Task: estimate the r²SCAN+rVV10 result for Er₂TeSe₂ (space group Immm, orthorhombic) (remark: 4f moments left out).
Answer: net magnetic moment μ 0.00 Bohr magnetons per atom

Q: What does RPA, on RPBE's structures give for Hf₂TiN₃(001) surface (space group I4/mmm, tetragonal)?
A: The CO adsorption energy (RPA) is -0.36 eV.

Task: estimate the HSE06 result for CaGeN₂ (space group R-3m, rhombohedral).
Answer: theoretical smallest direct gap 3.08 eV

Task: estimate the the study of doping limits (r²SCAN, against HSE06's band edges) result for MgCd₂ZnSe₄ (space group I-4, tetragonal).
Answer: n-type pinning energy below the CBM -0.555 eV and p-type Fermi-level pinning energy above the valence-band maximum 0.02 eV

Q: What does the study of adsorption in BEEF-vdW (on RPBE's structures) give for the (0001) surface of AlB2-type CaGa2 (space group P6/mmm)?
A: The BEEF-vdW error estimate for E_ads(H) is 0.19 eV.

Task: estimate the r2SCAN result for Nd₂GaTe (space group R-3m, rhombohedral) (remark: 4f moments left out).
Answer: net magnetic moment μ 0.00 Bohr magnetons per atom

Q: What does r2SCAN give for Mn₃₁InN₃₂ (space group I4/mmm, tetragonal)?
A: The maximum local magnetic moment is 3.40 Bohr magnetons, the magnetisation μ_0M is 0.09 T, the modulus of the electron spin polarization P(E_F) is 4 % and the E(lowest non-FM order) − E(FM) is -117 meV per magnetic atom.

Task: estimate the r2SCAN result for the (211) surface of LaZn11 (space group I41/amd).
Answer: surface energy γ 1.18 J m⁻²

Task: estimate the r2SCAN result for the (221) surface of Fe2RhB2 (space group P4/mbm).
Answer: surface energy γ 2.33 J m⁻²

Task: estimate the r²SCAN+rVV10 result for Cs2AgNbS4 (space group Fddd).
Answer: density 3.89 g/cm3, ΔE vs. competing phases -35 meV/atom and cohesive energy 4.19 eV/atom

Q: What does r2SCAN give for YSc3Ni4 (space group R-3m)?
A: The atomic volume is 16.6 Å^3/atom.

Q: What does r²SCAN+rVV10 give for ordered Mg₀.₂Zn₀.₈Te (space group P3m1, trigonal)?
A: The equilibrium morphology flatness is 1.

Q: What does r²SCAN+rVV10 give for HoTeI(001) surface (space group Pmmn, orthorhombic)?
A: The surface energy γ is 0.12 J m⁻².

Task: estimate the r2SCAN result for GdNi₄Al (space group Cmmm, orthorhombic).
Answer: net magnetic moment μ 1.18 Bohr magnetons per atom

Q: What does r²SCAN+rVV10, against HSE06's band edges give for N_{Te} in ordered MgTe₀.₅Se₀.₅ (space group R3m, rhombohedral)?
A: The acceptor energy level E_A measured from the top of the valence band is 0.53 eV, the ionisation energy of the defect's deepest level with respect to the closer band edge is 0.53 eV, the peak emission energy E_em of the defect is 1.69 eV and the classical energy barrier to non-radiative capture at the defect is 1.74 eV.

Task: estimate the G0W0@r²SCAN result for orthorhombic MgSiN₂.
Answer: theoretical smallest direct gap from G0W0 with spin-orbit coupling 6.76 eV and theoretical energy of the minimum direct gap above E_g in G₀W₀ with SO coupling 0.45 eV

Task: estimate the r2SCAN result for Nd₃CuGe₂ (space group Pnma, orthorhombic) (remark: 4f moments left out).
Answer: net magnetic moment μ 0.30 Bohr magnetons per atom

Q: What does r2SCAN give for Hf7SiO16 (space group P1)?
A: The high-frequency dielectric constant is 4.41, the wavenumber of the lowest optical phonon at the Γ point is 63 1/cm and the maximum zone-center phonon frequency with LO-TO splitting is 827 1/cm.

Task: estimate the RPBE result for BaIr₂O₆(11-20) surface (space group R3, rhombohedral).
Answer: O adsorption energy (RPBE) 1.22 eV, Cl adsorption energy (RPBE) -0.31 eV and RPBE adsorption energy of O relative to that of Cl 1.52 eV

Task: estimate the HSE06 with spin-orbit coupling where it matters, at 300 K result for MgMoN2 (space group P63/mmc).
Answer: hole density-of-states effective mass (HSE06) 0.47 m₀

Task: estimate the a calculation of effective masses (r²SCAN on HSE06's structure, without spin-orbit coupling) result for Ca2GaSbN4 (space group Pmn21).
Answer: energy separation between the highest and second-highest valence bands at the VBM k-point 0.06 eV

Q: What does r2SCAN give for the (111) surface of Sr2Cu3O5 (space group Cmmm)?
A: The IP is 4.38 eV.

Q: What does r²SCAN+rVV10 give for GeSiS₃ (space group P2₁/c, monoclinic)?
A: The theoretical band gap is 2.33 eV.

Task: estimate the r2SCAN result for CrCo₅ (space group Amm2, orthorhombic).
Answer: net magnetic moment μ 0.95 Bohr magnetons per atom

Q: What does r²SCANh give for K2Ag4S3 (space group C2/m)?
A: The atomic volume is 22.9 Å^3/atom.
When it is measured, the volume is 22.82 Å³/atom (diffraction).

Task: estimate the HSE06+D3 result for AgCuInAlTe4 (space group I-4).
Answer: net magnetic moment μ 0.00 Bohr magnetons per atom

Task: estimate the r²SCAN+rVV10 result for Fᵢ in ordered Mg₀.₂₅Hg₀.₇₅Te (space group P-43m, cubic) (remark: may include the filling of a band).
Answer: E_bind (single F interstitial) 2.65 eV

Task: estimate the r²SCAN+rVV10 result for ordered Cd₀.₈Zn₀.₂Te (space group I-4, tetragonal).
Answer: shear modulus 15 GPa and Young's modulus 41 GPa

Task: estimate the r²SCAN+rVV10 result for SrIr (space group Cmcm).
Answer: enthalpy of formation -0.27 eV/atom

Task: estimate the r2SCAN result for Ba2CaMoO6 (space group Fm-3m) (no spin).
Answer: density 5.70 g/cm3 and cohesive energy 5.83 eV/atom

Q: What does r2SCAN give for the (30-31) surface of CaCu3Al2 (space group P6/mmm)?
A: The work function is 3.69 eV.

Task: estimate the r2SCAN result for Bi₅O₄F₇ (space group Aea2, orthorhombic).
Answer: enthalpy of formation -2.09 eV/atom